First-principles data

Formula	Space group	System	lab value	Theory	Remark	Result
Al3BNP3	Cm, monoclinic	-1% biaxial strain in the (010) plane	-	DFT-PBEsol	-	volume 15.3 Å3/atom
lanthanum oxide	Pnma, orthorhombic	-0.5% biaxial strain in the (100) plane	unstrained La2O3 (P-3m1): band gap 5.5 eV (optical edge)	r²SCAN+D3(BJ)	-	calculated VBM–CBM gap 2.86 eV
2H-tantalum disulfide	P6_3/mmc, hexagonal	-	volume 19.18 Å³/atom (diffraction)	vdW-DF3-opt2	-	volume 18.9 Å3/atom
Ag2SiSe3	P2_1/c, monoclinic	-	-	DFT-HSE06	-	volume 24.9 Å3/atom
Mg3Y3RhAgAu	P-6, hexagonal	-	-	DFT-PBEsol	-	formation enthalpy -0.55 eV/atom
Ba4Mg3Cu	P4/mmm	-	-	AM05	-	near-Fermi-level density of states (DOS, window half-width ≈ 0.2 eV) 1.003 states/eV per atom
LaPdCuLi	R3m, rhombohedral	-	-	PET-OMat-S (machine-learned potential)	without LO-TO splitting	ω_max(Γ) 409 cm^-1
NiSiP2	R3m, rhombohedral	-	-	RPA@r²SCAN	-	ΔE relative to the P-4m2 configuration 22.57 meV per atom
CsNaMgCdBi2	Pmm2	-	-	DFT-PBEsol	-	volume 35.1 Å3/atom
Sr2YBiO2Te3	Cm, monoclinic	+2.4% biaxial strain in the (001) plane, other dimensions held	-	DFT-r2SCAN	-	electron effective mass 0.78 m₀
Y3Ta2N5O2	I4/mmm, tetragonal	at 5 GPa	-	rMS-RPBEl	-	calculated VBM–CBM gap 0.51 eV
Nb2Sn	P63/mmc	-	-	MACE-MPA-0 (machine-learned potential)	-	bulk modulus K 168 GPa
ZrPtGe4	P2/m, monoclinic	-	-	OFR2	doubtful: it includes the strain energy of another functional's geometry	formation enthalpy -0.08 eV/atom
MgAu2Ga	Fm-3m	on the lattice of MgAu2Al	-	DFT-r2SCAN	doubtful	Fermi-surface average of vF 12.24 10⁵ m/s
CuGaCl4	I-4	-	-	WC	doubtful	harmonic mean of the directional hole effective masses 4.342 m₀
C18H12CuS12	P-1, triclinic	+0.75% biaxial strain in the (010) plane	-	r²SCAN+D3(BJ)	-	distance from S to its farthest first-shell neighbor 1.743 Å; relative change in the (010) interplanar spacing -0.488 %
Mn6Fe3Co2Ni	Cm, monoclinic	+0.5% biaxial strain in the (001) plane	-	DFT-r2SCAN	-	distance from Ni to its farthest first-shell neighbor 2.474 Å; relative change in the (001) interplanar spacing -0.409 %
Ge4SeTe3	Cm, monoclinic	-3.6% biaxial strain in the (001) plane	-	HSE12	-	calculated VBM–CBM gap 0.54 eV
MgTi2N	C2/m, monoclinic	-	-	DFT-r2SCAN	-	volume 14.6 Å3/atom
rock-salt tantalum carbide	-	+1.6% uniaxial strain along [110]	unstrained TaC (Fm-3m): volume 11.04 Å³/atom (diffraction)	DFT-HSE06	-	volume 11.1 Å3/atom
Sn2Re2Se5Te3	P3m1, trigonal	-	-	DFT-HSE06	doubtful: it includes the strain energy of another functional's geometry	formation enthalpy 0.04 eV/atom
CdHgZn2Te2Se2	P1	-	-	DFT-PBEsol	-	formation enthalpy -0.42 eV/atom
Sr2CdF6	Cmce	-	-	DFT-PBEsol	-	electron effective mass 0.62 m₀
niobium monoxide	Pm-3m, cubic	+1.5% uniaxial strain along [111]	-	LDA (VWN)	-	near-Fermi-level density of states (DOS, window half-width ≈ 0.2 eV) 0.399 states/eV per atom
PtPd5As	P4/mmm	+1.5% biaxial strain in the (001) plane	-	TM	-	near-Fermi-level density of states (DOS, window half-width ≈ 0.2 eV) 0.673 states/eV per atom; strain energy 4.613 meV per atom; direction-averaged in-plane stress σip (positive for tension) 3.215 GPa
Ta2HfSiC4	P3m1, trigonal	on the lattice of Ta2TiSiC4	-	PET-OMat-S (machine-learned potential)	-	stiffness matrix element C44 42.50 GPa; Hill-averaged Poisson ratio 0.387; longitudinal wave velocity of the polycrystalline aggregate 5.458 km s⁻¹; speed of sound (shear waves, polycrystal) 2.342 km s⁻¹; Debye temperature (elastic) 334.4 K
ZnScBi	P4/nmm	-	-	MACE-MPA-0 (machine-learned potential)	doubtful: it relaxed to a cell whose proportions differ from the given one's by over 8%	stiffness matrix element C44 22.35 GPa; Hill-averaged Poisson ratio 0.188; longitudinal wave velocity of the polycrystalline aggregate 2.940 km s⁻¹; speed of sound (shear waves, polycrystal) 1.822 km s⁻¹; Debye temperature (elastic) 208.7 K
bismuth antimonate	Cmmm, orthorhombic	-	-	SG4	-	Debye temperature (elastic) 384.8 K
La5Ag4Cd	P4/mmm, tetragonal	+1% biaxial strain in the (001) plane	-	DFT-PBEsol	-	volume 27.0 Å3/atom
InSnAs	I4mm, tetragonal	-	-	DFT-HSE06	-	near-Fermi-level density of states (DOS, window half-width ≈ 0.2 eV) 0.400 states/eV per atom; Fermi-surface average of vF 11.55 10⁵ m/s
In4GaP4Sb	Imm2, orthorhombic	-	-	DFT-HSE06	-	calculated lowest direct band-gap energy E_dir 0.774 eV
Ge2Si5C	P3m1, trigonal	-	-	DFT (LDA)	-	near-Fermi-level density of states (DOS, window half-width ≈ 0.2 eV) 0.116 states/eV per atom